| Crystal | Space group | System | Functional | Result | experiment |
|---|---|---|---|---|---|
| Cd3O8V2 | C2/m, monoclinic | - | r2SCAN+U | theoretical minimum direct band gap 3.25 eV | - |
| NbIBr3 | Immm | (010) surface | r2SCAN+rVV10 | surface energy γ 0.15 J/m² | - |
| Mo2CoB2 | Immm | (010) surface, no spin | r2SCAN | surface energy γ 3.42 J/m² | - |
| B2Fe4MnSi | I4/mcm, tetragonal | - | r2SCAN | E_form -0.28 eV per atom | - |
| Hf2N | Pnnm | - | r2SCAN | bulk resistivity at room temperature 28.0 μΩ·cm | - |
| (210)-oriented CsCl-type AlRu surface | - | - | r2SCAN | surface energy γ 2.69 J/m² | - |
| AsCu3S4 | P-43m, cubic | - | phonons alone in r2SCAN, at 300 K | electron MFP at 300 K (r²SCAN, incl. SOC correction if any) 6.0 nm; phonon contribution to the electrical resistivity at 300 K 71.96 μΩ·cm | - |
| CaPbTi2O6 | Amm2 | - | HSE06 | net magnetic moment μ 0.00 μB per atom | - |
| Mn3Ga2O8 | C2/m | - | HSE06 | frequency of the highest optical mode at Γ calculated with the HSE06 hybrid functional, neglecting LO–TO splitting 782 cm-1; HSE06 integrated intensity of the strongest infrared band 2595 km/mol per formula unit; total IR intensity per unit volume (HSE06) 75.32 km/mol per Å³; HSE06 IR intensity ratio I_max/ΣI 24 %; position of the strongest IR peak (HSE06) 510 cm-1 | - |
| As4Ru | P21/c, monoclinic | - | r2SCAN | lattice contribution to the thermal conductivity along a at 300 K (Boltzmann transport, r2SCAN functional) 13.07 W/mK; κ_lat,b (300 K, BTE, r2SCAN) 11.00 W/mK; c-axis phonon thermal conductivity κph at T = 300 K (Boltzmann transport equation, r²SCAN meta-GGA) 13.20 W/mK; thermal-conductivity-weighted median phonon mean free path at 300 K from r2SCAN BTE calculations 97.3 nm; isotropic average of the lattice thermal conductivity tensor at 300 K without isotopic disorder (phonon Boltzmann equation, r2SCAN meta-GGA) 12.59 W/mK; 4ph scattering rate Γ_4ph normalised by the total rate for heat-carrying modes at 300 K (BTE with r2SCAN force constants) 2.6 % | - |
| Sc2Zn | Pnma, orthorhombic | - | Meep, on r2SCAN | wire-grid PER at 248 nm 14.9 dB; transmission of the wire grid at 248 nm 40 % | - |
| O4SnV | P-421m, tetragonal | - | r2SCAN+U | net magnetic moment μ 0.00 μB per atom | - |
| HgZn3Te4 | P-43m | - | r2SCAN+rVV10 | modulus of elasticity in shear 21 GPa; Young modulus 55 GPa | - |
| La2OS2 | P21/c, monoclinic | - | a fit to the RPA's screening (on r2SCAN's bands) | screening wavenumber 1.32 Å⁻¹ | - |
| O7Sr3Zr2 | Cmcm, orthorhombic | - | HSE06 | theoretical minimum direct band gap 5.16 eV | - |
| 1T'-TaTe2 | - | - | vdW-DF3-opt2 | average volume per atom 26.2 Å^3/atom | volume = 26.32 Å³/atom (diffraction) |
| CoFe3Ga | Cm, monoclinic | - | r2SCAN | net magnetic moment μ 1.91 μB per atom | - |
| Li5S4Y | C2/m, monoclinic | - | r2SCAN+rVV10 | bulk modulus B0 51 GPa | - |
| AlNi2Ti | Fm-3m, cubic | - | r2SCAN | bulk modulus B0 181 GPa | - |
| Be2MgTe3 | Cc, monoclinic | temperature: 300, mass of: Mg, mass: 65.4 | Boltzmann equation in r2SCAN, with Mg's mass set to 65.4 | κl,avg (300 K, BTE, r2SCAN, mass of one element modified) 10.77 W/mK; r2SCAN Boltzmann-transport lattice thermal conductivity κl along the best-conducting direction at 300 K after mass substitution on one element 11.13 W/mK; minimum over directions of the lattice thermal conductivity κl at 300 K from r2SCAN Boltzmann transport with mass substitution on one element 10.34 W/mK; lattice thermal conductivity anisotropy κ_max/κ_min at 300 K with one element's mass changed (BTE, r2SCAN) 1.08; mean phonon thermal conductivity of the isotopically pure crystal at 300 K from the Boltzmann transport equation in r2SCAN, with the mass of one element altered 11.31 W/mK; average phonon linewidth-to-frequency ratio at 300 K from the r2SCAN Boltzmann transport equation with the mass of one element modified 0.67 % | - |
| Ruddlesden-Popper Ba2O4Zr | - | - | an optimally tuned hybrid with spin-orbit coupling | theoretical bandgap energy 5.24 eV | - |
| Cd2GeSiAs4 | I-4 | - | r2SCAN+rVV10 | bulk modulus B0 67 GPa | - |
| Tm3Ni2Ga9 | Immm | - | r2SCAN, from the optical spectrum | ħω_p (Drude) 4.13 eV | - |
| Bi4In2S9 | P-3c1, trigonal | - | r2SCAN+rVV10 | average volume per atom 25.5 Å^3/atom | - |